DFT results

formula & space group & system & theory & result & measured \\
\hline
HgB2C8N8 & P-3m1 & at 1 GPa & HSE06+D3 & calculated min. direct gap 6.393 eV & - \\
Ga2SeTe2 & Imm2 & +2.25% uniaxial strain along [100], other dimensions held & hybrid DFT (HSE06) & calculated min. direct gap 1.901 eV; E_strained − E_unstrained 2.938 meV/atom; applied uniaxial stress (σ > 0 for tension) 1.483 GPa & unstrained Ga2SeTe2 (defect zincblende with ordered vacancy planes, F-43m): band gap 1.22 eV (optical transmission and reflectance) \\
BeSe2 & Pa-3 & pressurized to 2 GPa & M05 & calculated min. direct gap 2.330 eV & - \\
BaTi2O5 & Pnma & - & hybrid DFT (HSE06) & calculated min. direct gap 4.685 eV & - \\
CaN6 & P21/m & - & SOGGA11-X & calculated min. direct gap 6.567 eV & - \\
Ga4Al2As3P3 & P3m1 & - & DFT (r2SCAN) & calculated min. direct gap 1.582 eV & - \\
chalcopyrite AgGaSe2 & - & shear strain of +2.25% between the [110] and [001] directions & DFT (LDA) & calculated min. direct gap 0.242 eV & unstrained AgGaSe2 (I-42d): band gap 1.8 eV \\
C17H15NO4 & P1 & - & HSE06+D3(BJ) & calculated min. direct gap 3.541 eV; mh* (harmonic average over directions) 3.704 m_e & - \\
C3H3BrN2O3 & P21/m & +1% (100) biaxial strain & r2SCAN+rVV10 & calculated min. direct gap 3.430 eV & - \\
SnIBr2 & C2/m & -2% biaxial strain in the (001) plane & HSE06+D3 & calculated min. direct gap 3.094 eV & - \\
ZrMo2O8 & C2/m & -0.8% uniaxial strain along [001] & RS-DDH & calculated min. direct gap 4.962 eV & - \\
SrCuInS3 & Cmcm & -1% strain applied along the [001] axis & hybrid DFT (HSE06) & calculated min. direct gap 1.603 eV & - \\